First-principles data

PBE gives Pb$_{2}$BiNbO$_{6}$ in Pmm2 (with the lattice vectors of Ba$_{2}$BiNbO$_{6}$) (remark: doubtful) a hole mass (harmonic mean over directions) of 1.272 m_e.
PBEsol predicts that SrCaFeBiO$_{6}$ in F$\bar{4}$3m has a formation energy of -1.8 eV per atom.
PBEsol gives a sheet of SnBrI (on the lattice of PbBrI) a lowest optical phonon at the zone centre (negative if imaginary) of 59.98 cm⁻¹.
PBEsol predicts that Ga$_{3}$Al$_{2}$N$_{5}$ in R3m has a volume of 11 Å³ per atom.
PBEsol gives CSi5N8 in F-43m an electron effective mass of 0.47 electron masses.
PET-OMAD-S (machine-learned potential) gives a nanosheet of Ge$_{2}$SbScSe$_{5}$ (in-plane strain: -1%, biaxial) an energy relative to the unstrained cell of 1.222 meV/atom and a mean in-plane stress, positive in tension of -1.343 N/m.
Measurements on NaNO2 (Imm2) find a volume of 13.00 Å³/atom (30 K, diffraction). PBE+D3 predicts that ferroelectric sodium nitrite has a volume of 14 Å³ per atom.
PET-OMAD-S+D3(BJ) (machine-learned potential) predicts that CdGeBr$_{6}$ in R3 has a shear modulus (Hill average) of 10.18 GPa, a Young's modulus (Hill average) of 25.93 GPa, an elastic constant C11 of 39.39 GPa, an elastic constant C12 of 16.08 GPa, an elastic constant C13 of 8.28 GPa and an elastic constant C33 of 30.94 GPa.
r²SCAN+rVV10 gives CaSe$_{2}$ in I4/mmm (+1% uniaxial deformation along [001]) a calculated band gap of 0.5 eV.
In experiments on unstrained MoTe2 (P63/mmc), the smallest direct gap is 1.06 eV (spectroscopic ellipsometry). r²SCAN+rVV10 predicts that 2H-MoTe2 in P63/mmc (-1% biaxial strain in the (0001) plane) has a calculated smallest direct gap of 1.197 eV.
r2SCAN predicts that ordered Al0.25In0.25Ga0.5Sb in P-4m2 (-1% biaxial strain parallel to (100)) has a calculated smallest direct gap of 0.243 eV.
Experimentally, HgS (F-43m) has an optical gap of 0.54 eV (film, absorption edge from transmission and reflection). HSE06 predicts that beta-mercury(II) sulfide (with the lattice vectors of CdS) has a calculated band gap of 0.5 eV.
HSE06 predicts that a sheet of WS2 has an electron affinity of 3.6 eV.
LDA predicts that VTiSi$_{2}$ in Pmmm has a density of states within about 0.2 eV of the Fermi level of 0.675 states/eV per atom.
Experimentally, unstrained BaBrI (Pnma) has an optical gap of 5.3 eV (78 K). PBE+D3 predicts that BaBrI in F$\bar{4}$3m (with the lattice vectors of BaClI) has a calculated band gap of 4.1 eV.
PBE0@PBE predicts that a sheet of Sb2S3 has a calculated smallest direct gap of 2.557 eV.